GGA-PBE gives the (100) facet of LaMnAs (space group P4/nmm) (film thickness 8.0 Å) a work function of 2.64 eV.

As measured, bulk ZnO (adamantine, P63mc) has a band gap of 3.3 eV (300 K). HSE06@PBE gives the (10$\bar{1}$0) facet of wurtzite ZnO (film thickness 8.4 Å) a calculated band gap of 2.69 eV.

WC gives a neutral vacancy on the O sublattice (VO) (site 2 of 2) in WO$_{3}$ (space group P4/mmm) (biaxially strained by +2% in the (001) plane, supercell of 32 atoms, oxygen-rich) (remark: doubtful: it includes the strain energy of another functional's geometry) a formation energy of 3.23 eV.

GGA-PBEsol predicts that N at the O position (NO) (site 4 of 4) in Re$_{3}$MoO$_{12}$ (space group P4/mmm) (sublattice concentration 1/24) (remark: doubtful) has a density of states within about 0.4 eV of the Fermi level of 0.196 states/eV per atom.

MACE-MPA-0 (machine-learned potential) predicts that CdCuSe2 (space group R3m) has an elastic constant C44 of 8.70 GPa, a Poisson's ratio (Hill average) of 0.388, a longitudinal speed of sound in a polycrystal of 3.236 km/s, a transverse speed of sound in a polycrystal of 1.385 km/s and an elastic Debye temperature of 159.1 K.

GGA-PBEsol gives a neutral vacancy on the Cd sublattice (VCd) in MgCdZnO$_{3}$ (space group Imm2) (calculated in a cell of 30 atoms) a calculated widest gap near the Fermi level of 1.040 eV and a calculated gap between filled and empty levels of 0.000 eV.

DFT-LDA predicts that a neutral vacancy on the Ge sublattice (VGe) (site 3 of 5) in ordered Ge$_{2.5}$Si$_{0.5}$N$_{4}$ (space group Pm) (pure-element reservoirs, 28-atom supercell) (remark: doubtful: it includes the strain energy of another functional's geometry) has a formation energy of 10.23 eV.

PBE+D3(BJ) gives the (001) facet of ordered In$_{0.5}$Ga$_{0.5}$Bi (space group P$\bar{4}$m2) (film thickness 9.6 Å) (remark: doubtful) a density of states within about 0.2 eV of the Fermi level of 0.320 states/eV per atom.

GGA-PBE gives Hf3P2SeS2 (space group Amm2) a density of states within about 0.4 eV of the Fermi level of 0.199 states/eV per atom.

Experimentally, GeS0.5Se0.5 (alloy, Pnma) has an ionisation energy of 5.6 eV (XPS). LAK predicts that a freestanding sheet of ordered GeS$_{0.5}$Se$_{0.5}$ (space group P2$_{1}$/m) (layer count 3) has an ionization energy of 4.78 eV.

r²SCAN predicts that the (101) facet of SrCo$_{2}$As$_{2}$ (space group I4/mmm) (film thickness 3.8 Å) (remark: doubtful: it includes the strain energy of another functional's geometry) has a surface energy of 0.90 J/m2.

GGA-PBE gives Sn substituting for Zr in rock-salt ZrN (space group Fm-3m) (1 in 16) a lattice constant a of 4.617 Å, a mean distance from the doped site to its 6 nearest neighbours of 2.345 Å and a change in volume per atom of 1.388 %.

r2SCAN+rVV10 predicts that ordered In$_{0.375}$Ga$_{0.375}$Al$_{0.25}$N (space group Cm) (remark: doubtful: it includes the strain energy of another functional's geometry) has a formation energy of -0.65 eV/atom.

LAK predicts that a neutral vacancy on the Pt sublattice (VPt) in ZrPtSi$_{2}$ (space group Pmc2$_{1}$) (pure-element reservoirs, 32-atom supercell) (remark: doubtful: it includes the strain energy of another functional's geometry) has a formation energy of 2.21 eV.

optB88-vdW gives the (10-10) surface of PtNiTe2 (space group P-3m1) (14.5 Å film) (remark: doubtful: it includes the strain energy of another functional's geometry) a surface energy of 0.68 J/m2.

GGA-PBE predicts that a (11-20) film of GaAlN2 (about 8 Å thick, with Sc for the outermost Ga) has an electron affinity of 2.10 eV.

PBEsol+D3(BJ) predicts that a neutral vacancy on the Sn sublattice (VSn) in rutile SnO$_{2}$ (space group P4$_{2}$/mnm) (24-atom simulation cell, O-rich chemical potentials) (remark: doubtful: it includes the strain energy of another functional's geometry) has a formation energy of 7.14 eV.

rSCAN predicts that Cs6ZnSe4 (space group P63mc) (remark: doubtful: it includes the strain energy of another functional's geometry) has a formation energy of -1.21 eV/atom.

Measurements on TiO2 (phase not stated) find a formation enthalpy of -939.7 kJ/mol (298.15 K). r²SCAN gives TiO$_{2}$ (space group P6$_{2}$22) a formation energy of -3.22 eV/atom.

GGA-PBEsol predicts that P at the Ge position (PGe) in ordered Si$_{1.5}$Ge$_{0.5}$C (space group I$\bar{4}$m2) (sublattice concentration 1/5) has a density of states within about 0.4 eV of the Fermi level of 0.161 states/eV per atom.

PBE+D3(BJ) gives the (11$\bar{2}$0) facet of wurtzite MgSe (space group P6$_{3}$mc) (film thickness 6.3 Å) an electron affinity of 3.20 eV.

HSE06@PBE predicts that the (010) surface of InGaAsP (space group Pmc21) (14.3 Å film) has an electron affinity of 3.89 eV.

HSE predicts that the (100) facet of ordered In$_{0.4}$Al$_{0.6}$P (space group Imm2) (film thickness 6.0 Å) has a calculated smallest direct gap of 1.386 eV.

PET-OMAD-S (machine-learned potential) gives ordered SnS$_{1.5}$Te$_{0.25}$Se$_{0.25}$ (space group Pm) (remark: doubtful: it includes the strain energy of another functional's geometry) a formation energy of -0.36 eV/atom.

HSE06@PBE gives a sheet of Hf2ZrS6 (space group R-3) (1 layer) an ionization energy of 6.91 eV.

GGA-PBE predicts that AgCuAl$_{2}$ (space group R3m) has a density of states within about 0.4 eV of the Fermi level of 0.318 states/eV per atom.

r²SCAN gives CdCr$_{2}$Se$_{4}$ (space group I4$_{1}$/amd) a lattice constant a of 7.646 Å and a lattice constant c of 10.81 Å.

rVV10 predicts that Ge4STe2Se (space group Pm) has a formation energy of -0.19 eV/atom.

In the lab, undoped BaSiN2 (Cmce) shows an optical gap of 4.1 eV (roughly, at an unstated temperature). GGA-PBE gives C at the N position (CN) (4-fold site) in BaSiN$_{2}$ (space group P2$_{1}$/c) (sublattice concentration 1/16) a calculated widest gap near the Fermi level of 2.124 eV and a calculated gap between filled and empty levels of 0.326 eV.

PBE+D3(BJ) gives In$_{2}$GaB$_{3}$N$_{3}$P$_{3}$ (space group P31m) (remark: doubtful: it includes the strain energy of another functional's geometry) an energy of mixing from InBNP and GaBNP in the P3m1 structure of -1.979 meV/atom.

PBE+D3 predicts that a freestanding sheet of ordered Sb$_{2}$S$_{1.5}$Te$_{1.5}$ (space group Cm) (layer count 2) (remark: doubtful) has an ionization energy of 5.77 eV.

PBEsol+U predicts that MnNiTi2O6 (space group R3, rhombohedral) (remark: not the ground state) has a net magnetic moment of 0.70 μB/atom.